Cd2STe [#156]; PET-MAD-S 1.6+D3(BJ) (machine-learned potential); bulk modulus 49 GPa
MnS2 [#58], -1.5% uniaxial strain along [100]; DFT (PBEsol); volume 13.4 Å³ per atom [observed: unstrained MnS2 (Pa-3): volume 18.76 Å³/atom (diffraction)]
2H-Au; DFT-LDA; volume 16.9 Å³ per atom [observed: volume 17.77 Å³/atom (diffraction)]
SnHfS2Se2 [#10]; HSE06 hybrid DFT; computed smallest direct gap 0.903 eV
In4GaSb5 [#160], +1% uniaxial strain along [11-20]; DFT (PBE); lattice constant a 4.636 Å; lattice constant c 56.68 Å; density 5.338 g/cm³; mean distance to the nearest neighbour 2.818 Å; shortest distance from Ga to its first shell of neighbours 2.703 Å; longest distance from Ga to its first shell of neighbours 2.803 Å
AlTaN2O [Fmmm]; optB88-vdW; formation energy -1.30 eV per atom
Fe4Co5Pd [#65]; SevenNet-0 (machine-learned potential) (remark: doubtful: it relaxed to a cell whose proportions differ from the given one's by over 8%); volume 11.9 Å³ per atom
Mo3WS8, 2D form, +0.8% biaxial strain in its plane; DFT-LDA; ionization potential 6.16 eV
AlNbO4 [Pbcn], +2.4% biaxial strain in the (001) plane; r2SCAN meta-GGA; static dielectric constant 122.0 [observed: unstrained AlNbO4 (C2/m): static permittivity 12 (ceramic, microwave frequency)]
KNi2Se2 [I4/mmm]; SevenNet-0 (machine-learned potential); volume 20.9 Å³ per atom [observed: volume 20.49 Å³/atom (diffraction)]
Ti2Ga3 [P4/m]; DFT (PBEsol); density of states within about 0.2 eV of the Fermi level 0.536 states/eV per atom
Cd2SeTe [#38]; rSCAN; volume 27.7 Å³ per atom
ZrNbCN [#99], +3% uniaxial strain along [001]; DFT (PBE); volume 12.0 Å³ per atom
W4BO [#119]; PET-MAD-S 1.6 (machine-learned potential); shear modulus (Hill average) 99.91 GPa; Young's modulus (Hill average) 269.4 GPa; elastic constant C11 539.3 GPa; elastic constant C12 125.8 GPa; elastic constant C13 223.5 GPa; elastic constant C33 442.4 GPa
cubic Na3SbSe4 [I-43m], +1.2% biaxial strain in the (001) plane; PBE+D3(BJ); energy relative to the unstrained cell 0.847 meV/atom; mean in-plane stress, positive in tension 0.489 GPa
Ta2O5 [#59], -1.5% uniaxial strain along [010]; DFT (PBE); volume 14.1 Å³ per atom [observed: unstrained Ta2O5 (Pmmm): volume 12.73 Å³/atom (diffraction)]
AlCu [#221]; r2SCAN+SOC; density of states within about 0.2 eV of the Fermi level 0.288 states/eV per atom; mean Fermi velocity 9.118 10⁵ m/s
alpha-Ga2O3 [#167], +3% biaxial strain in the (0001) plane, other dimensions held; DFT (PBEsol); mean electron effective mass 0.19 electron masses [observed: Ga2O3 (alpha (corundum, rhombohedral), R-3c): electron mass 0.297 m_e (film, in the basal plane, infrared ellipsometry)]
Cu4AlGa3O8 [#164]; SevenNet-l3i5 (machine-learned potential); bulk modulus 158 GPa
rutile NbO2 [P42/mnm]; DFT (PBEsol) (remark: doubtful: it includes the strain energy of another functional's geometry); formation energy -2.61 eV per atom [observed: formation enthalpy -797 kJ/mol (rutile type)]
RbSrBr2I [#123]; DFT (PBEsol); hole mass (harmonic mean over directions) 1.559 m_e
CoAl7 [Pmmm]; DFT (PBE); computed band gap 0.00 eV
CoPd2Pt [#8]; DFT (PBE); mean distance from the Pt site to its 12 nearest neighbours 2.734 Å
Fe2Co2PtNi [#99]; SCAN (remark: doubtful: it includes the strain energy of another functional's geometry); formation energy -0.21 eV per atom